First-principles data

ordered K3Au2Br0.5Cl0.5 in #139
functional: HSE06
bulk modulus: 15 GPa

BaLa2O2 in #139
functional: BLYP
remark: doubtful: it relaxed to a cell whose proportions differ from the given one's by over 8%
elastic constant C33: 27.55 GPa
elastic constant C44: 5.89 GPa
Poisson's ratio (Hill average): 0.284

LaCoSi3 in Fmm2
functional: HISS
volume: 16.3 Å³ per atom

Ga5AlP4As2 in #156, +2% [11-20] uniaxial strain
functional: HSE06
calculated band gap: 1.07 eV

W2P3 in #187
functional: WC
density of states within about 0.2 eV of the Fermi level: 0.246 states/eV per atom

K2TaBiO6 in Fm-3m
functional: LDA
remark: doubtful: it includes the strain energy of another functional's geometry
formation energy: -2.23 eV per atom

LaYCu2O4 in #164
functional: r2SCAN+D3(BJ)
calculated smallest direct gap: 2.901 eV

ordered Mg0.75Zn0.25O in #12, -0.8% (010) biaxial strain
functional: PBEsol
volume: 9.3 Å³ per atom

ZrTi2GeO8 in I-4
functional: HSE06
remark: doubtful: two programs disagree under PBEsol
lattice constant c: 10.22 Å

ordered Sc0.2Ga0.6In0.2N in #44
functional: PBEsol
calculated band gap: 0.81 eV

Ti6Ga2C in #225
functional: PBEsol
bulk modulus: 140 GPa

monoclinic AgCNS, external pressure of 12 GPa
functional: r²SCAN
volume: 13.9 Å³ per atom
experiment: AgCNS (C2/c) at ambient pressure: volume 18.00 Å³/atom (293 K, diffraction)